Simulation summary

According to DFT-PBEsol, Co₂SiZn₂ in P3̄m1 has a density of states N(E) averaged over approximately E_F ± 0.2 eV of 0.572 states/eV per atom, an arithmetic mean of the Voigt and Reuss shear moduli of 65.75 GPa, a Young's modulus (Voigt–Reuss–Hill average) of 173.5 GPa, a single-crystal elastic constant C11 of 266.0 GPa, a single-crystal elastic constant C12 of 144.3 GPa and a single-crystal elastic constant C13 of 87.16 GPa. According to SevenNet-l3i5 (machine-learned potential), BiLaO₆Sc₂ in R3 has a B_0 of 114 GPa. At the DFT (r2SCAN) level, CsO2Cl in Cmcm shows a static dielectric constant of 5.8. According to hybrid DFT (HSE06), Ni₄PtZr in F4̄3m (under 5 GPa pressure) has a calculated electronic band gap of 0.00 eV. At the AM05 level, AuCuLa₂Sn₂Zn₄ in Amm2 shows a calculated electronic band gap of 0.00 eV. At the hybrid DFT (HSE06) level, As₂BaO₈Ti in P3̄m1 shows a wavenumber of the lowest-lying optical phonon at the Brillouin zone centre (negative if imaginary) of -88.30 cm⁻¹. At the DFT-PBEsol level, Cu₂NaSe₄V in P4̄2m shows a wavenumber of the lowest-lying optical phonon at the Brillouin zone centre (negative if imaginary) of 57.96 cm⁻¹. At the hybrid DFT (HSE06) level, CaFeOTe in P2₁/m shows a calculated electronic band gap of 2.48 eV. According to DFT (r2SCAN), Br₄Rb₂Se in I4/mmm has a wavenumber of the lowest-lying optical phonon at the Brillouin zone centre (negative if imaginary) of 27.24 cm⁻¹. At the DFT (r2SCAN) level, CdMgS₅Zn₃ in R3m shows an atomic volume of 21.3 A^3/atom. According to DFT-PBEsol, Ni5Pb in R32 has a formation energy of 0.17 eV atom⁻¹. At the WC level, AuNa₃O in Pm3̄m (+2% biaxial strain parallel to (001)) shows an energy relative to the unstrained structure of 4.070 meV/atom and an average in-plane stress (tensile positive) of 1.677 GPa. At the DFT-PBEsol level, Sc2MnOs2Sn in P-3m1 shows a single-crystal elastic constant C13 of 98.76 GPa, a single-crystal elastic constant C33 of 272.2 GPa, a single-crystal elastic constant C44 of 71.97 GPa, a max. atomic spin moment m_s of 3.101 μB, a Hill-averaged Poisson ratio of 0.295 and a longitudinal wave velocity of the polycrystalline aggregate of 4.906 km/s. At the DFT (r2SCAN) level, MnNi₅ in Cmmm (+2.25% [100]/[010] shear strain) (remark: without LO-TO splitting) shows a highest-frequency Γ mode without LO–TO splitting of 289 cm⁻¹. At the DFT (r2SCAN) level, Pb₃SeTe₂ in P3̄m1 shows a calculated electronic band gap of 0.94 eV. At the r2SCAN+D3(BJ) level, Ruddlesden-Popper Ba2ZrO4 in I4/mmm (at 3 GPa) shows a wavenumber of the lowest-lying optical phonon at the Brillouin zone centre (negative if imaginary) of 91.54 cm⁻¹, a mean clamped-ion dielectric constant of 4.186, a mean long-wavelength refractive index of 2.046 and a refractive index difference n_e − n_o of 0.038. According to HSE06+BSE, LuO₄Ta in Cmcm (at the lattice parameters of LuVO₄) has a refractive index at 589 nm including excitonic effects of 2.013. According to r2SCAN+SOC, AlLu₂Si₂ in Immm has a formation energy of -0.74 eV atom⁻¹. According to DFT (LDA), HgMgSe₂ in Pmc2₁ ((001) in-plane biaxial strain of +3.6%, no out-of-plane cell relaxation) has a calculated E_g (direct) of 0.405 eV. At the DFT (LDA) level, 3R-MoTe₂ in R3m (remark: doubtful: it includes the strain energy of another functional's geometry) shows a formation energy of -0.26 eV atom⁻¹. Experimentally, MoTe2 (P21/m) has a formation enthalpy of -84 kJ/mol (powder, 298.15 K, quoted from O'Hare and Hope). At the M06-SX level, FeGeK₂Te₄ in I4̄2m (+0.5% axial strain in the [001] direction) shows a calculated electronic band gap of 1.17 eV. According to hybrid DFT (HSE06), NbCrMo in Imma has a B_0 of 246 GPa. According to DFT (LDA), C₄HfSiTi₆ in P6̄m2 has a formation energy of -0.81 eV atom⁻¹. According to HSE03, Co₂Pt in Cmcm has a calculated electronic band gap of 0.00 eV.